Computed values

## HfZrSn2S8 [C222]
PET-OMat-S (machine-learned potential) results
enthalpy of formation: -0.80 eV atom⁻¹

## Hg2ZnTe3 (mercury zinc telluride) [Imm2, orthorhombic]
GGA-PBEsol results
remark: doubtful: it includes the strain energy of another functional's geometry
enthalpy of formation: -0.20 eV atom⁻¹

## Ba2SrZr2SnO9 [Cmmm, orthorhombic]
TPSS results
remark: doubtful: it includes the strain energy of another functional's geometry
enthalpy of formation: -3.02 eV atom⁻¹

## YAl3N4 (yttrium aluminum nitride) [Pmmm, orthorhombic]
r2SCAN+rVV10 results
enthalpy of formation: -1.40 eV atom⁻¹

## InAlS3 (indium aluminum sulfide) [R-3, rhombohedral]
GGA-PBE results
enthalpy of formation: -0.76 eV atom⁻¹

## Heusler Co2MnGa
MACE-MPA-0 (machine-learned potential) results
enthalpy of formation: -0.26 eV atom⁻¹
experiment: formation enthalpy = -120 kJ/mol (powder, 298 K, high-temperature direct synthesis calorimetry)

## InGaNAs [P3m1]
GGA-PBEsol results
enthalpy of formation: -0.11 eV atom⁻¹

## ε-TiH2
PET-OMAD-S (machine-learned potential) results
enthalpy of formation: -0.60 eV atom⁻¹
experiment: formation enthalpy = -144.3 kJ/mol (298.15 K)